First-principles data

1. LaLu₂Zn intermetallic [P4mm]: GGA-PBEsol resistivity times mean free path, ρλ (mean over directions) 16.69 10⁻¹⁶ Ω m², resistivity times mean free path, ρλ (in the basal plane) 14.04 10⁻¹⁶ Ω m², resistivity times mean free path, ρλ (along c) 26.83 10⁻¹⁶ Ω m², Poisson's ratio (Hill average) 0.249, longitudinal speed of sound in a polycrystal 3.152 km/s, transverse speed of sound in a polycrystal 1.821 km/s
2. β-triberyllium dinitride, biaxial ε_∥ = +2.4%, (0001) plane: GLLB-SC theoretical band gap 5.94 eV [experimental value: Be3N2 (Ia-3): band gap 3.8 eV (film, ellipsometry)]
3. Zr₃Sb₂O₃ [Cmcm]: r²SCAN volume 21.8 Å³/atom
4. InGa2Zn [R-3m]: PET-MAD-S 1.6 (machine-learned potential) elastic constant C44 14.35 GPa, Poisson's ratio (Hill average) 0.424, longitudinal speed of sound in a polycrystal 3.060 km/s, transverse speed of sound in a polycrystal 1.114 km/s, elastic Debye temperature 139.8 K
5. theta-aluminum(III) oxide, biaxial ε_∥ = -2%, (001) plane: GGA-PBEsol lowest optical phonon at the zone centre (negative if imaginary) 182.3 cm⁻¹, mean electronic relative permittivity 3.206, long-wavelength refractive index (mean over directions) 1.791 [experimental value: unstrained Al2O3 (R-3c): electronic permittivity 3.1 (single crystal, 300 K); unstrained Al2O3 (ruby, R-3c): refractive index 1.77 (ruby)]
6. TiVAl2 [I4/mmm]: r²SCAN volume 15.0 Å³/atom
7. Pt₂SSeTe₂ [Cm]: HSE12 theoretical band gap 0.00 eV
8. BaB₂HfO₆ [R3̄]: AK13 (remark: doubtful) hole mass (harmonic mean over directions) 5.651 m_e
9. Cs2SrCdCl6 [Fm-3m], +1.6% biaxial strain in the (110) plane: HSE theoretical band gap 5.45 eV
10. Ga2Al2BN5 [Imm2]: r²SCAN (remark: doubtful) electron effective mass 0.42 m_e
11. IrCu2Al [F-43m]: GGA-PBEsol volume 12.7 Å³/atom
12. ZrTiFe₂ intermetallic [P4/mmm]: GGA-PBEsol formation energy -0.31 eV/atom
13. Ca4PbTe5 [I4/mmm], +1.8% shear strain between [100] and [001]: PET-OMAD-S (machine-learned potential) (remark: without LO-TO splitting) highest zone-center phonon 187 cm-1
14. Ti₂S₃Se [C2/m]: r2SCAN+D3(BJ) volume 19.8 Å³/atom
15. titanium tungsten molybdenum silicide TiWMo₂Si₈ [P4/mmm]: GGA-PBEsol (remark: without LO-TO splitting) highest zone-center phonon 433 cm-1
16. strontium aluminum oxide Sr₂Al₂O₅ [C2/m]: AM05 volume 12.8 Å³/atom
17. nickel indium telluride Ni₅InTe [P4/mmm]: MACE-MPA-0 (machine-learned potential) shear modulus (Hill average) 48.14 GPa, Young's modulus (Hill average) 129.4 GPa, elastic constant C11 171.9 GPa, elastic constant C12 116.0 GPa, elastic constant C13 120.4 GPa, elastic constant C33 193.3 GPa
18. GaAlBAs₃ [C222₁]: TASK hole mass (harmonic mean over directions) 0.237 m_e
19. barium calcium bismuth hydride BaCaBiH [P6̄m2]: HSE theoretical smallest direct gap 1.085 eV
20. manganese aluminium boride MAB phase [Cmmm], biaxial ε_∥ = +1%, (001) plane: r²SCAN lowest optical phonon at the zone centre (negative if imaginary) 215.0 cm⁻¹
21. In2Se [R-3m]: SOGGA density of states within about 0.2 eV of the Fermi level 0.351 states/eV per atom
22. Rb2Cd2SnTe4 [C2/m]: PET-MAD-S 1.6 (machine-learned potential) lowest optical phonon at the zone centre (negative if imaginary) 26.87 cm⁻¹
23. Cs₃SO₄F [P4̄3m]: SevenNet-0 (machine-learned potential) (remark: without LO-TO splitting) highest zone-center phonon 993 cm-1
24. titanium boride Ti₃B₄ [Immm]: HSE theoretical band gap 0.00 eV